DFT results

- Ca2CuO3 (Immm): vdW-DF2 volume 13.3 Å³/atom [measured: volume 12.56 Å³/atom (diffraction)]
- PrB6 (Pm-3m): revPBE+D3 volume 9.9 Å³/atom [measured: volume 10.00 Å³/atom (diffraction)]